compound; symmetry; case; theory; remark; result; experiment
Tl4V2O7; P-3m1; +2% uniaxial strain along [1-100]; PET-MAD-S 1.6 (machine-learned potential); -; "E(ε) − E(0) 0.744 meV/atom; σ (uniaxial, tension positive) 0.603 GPa"; -
Pb2HfTiO6; P4/mmm; -; PBE+rVV10L+U; -; calculated energy band gap 2.29 eV; -
ZnGeO2; P4mm, #99; -; DFT (LDA); doubtful: it includes the strain energy of another functional's geometry; formation energy -1.24 eV atom⁻¹; -
Y3TaO7; C2221; -1% uniaxial strain along [010]; DFT-PBEsol; -; calculated energy band gap 3.52 eV; -
wurtzite AlAs; P63mc; -; GW (G0W0@PBE); -; calculated energy band gap 2.37 eV; AlAs (zinc blende, F-43m): band gap 2.15 eV (300 K, indirect)
Co3RuNb2; P63/mmc, #194; -; DFT-PBEsol; -; formation energy -0.20 eV atom⁻¹; -
hexagonal-diamond Ge; P63/mmc; -; DFT-r2SCAN; without LO-TO splitting; maximum zone-center phonon frequency (no LO-TO splitting) 296 cm⁻¹; highest zone-centre phonon 299 cm⁻¹ (4-layer polytype, powder, Raman)
SnHfO4; P-4m2, #115; -; DFT-PBE; without LO-TO splitting; maximum zone-center phonon frequency (no LO-TO splitting) 658 cm⁻¹; -
Na2S; P63/mmc; -; DFT-PBE; -; "lattice constant a 4.659 Å; c 6.634 Å; volumetric mass density 2.078 g/cm³; mean nearest-neighbour distance 2.847 Å; d_min(Na–any atom) 2.690 Å"; Na2S (Fm-3m): density 1.856 g/cm³ (293 K)
PbTiCa2O6; P4/mmm, #123; -; DFT-PBEsol; doubtful; mh* (harmonic average over directions) 0.545 mₑ; -
CuNi; Pm-3m, #221; 12 GPa; DFT-r2SCAN; doubtful; "density of states N(E) averaged over approximately EF ± 0.2 eV 1.122 states/eV per atom; electron spin polarization in an energy window around EF -71.87 %"; -
ordered Al0.2Ga0.8As; R3m, #160; -; MACE-MPA-0 (machine-learned potential); -; formation energy -0.38 eV atom⁻¹; -
ordered Si0.5Ge0.5; P63/mmc, #194; -; GFN1-xTB (tight binding); -; average volume per atom 18.6 Å³ per atom; -
CdTiH3F3; Pmmm; -1.2% uniaxial strain along [010]; SevenNet-0 (machine-learned potential); -; average volume per atom 17.7 Å³ per atom; -
GaInSeTe; R3m, #160; -; PBE+D3(BJ); -; average volume per atom 29.6 Å³ per atom; -
NiCoSi; F-43m, #216; -; DFT-PBEsol; -; "elastic stiffness coefficient c44 17.42 GPa; VRH Poisson's ratio 0.457; aggregate compressional wave velocity VP 5.502 km s⁻¹"; -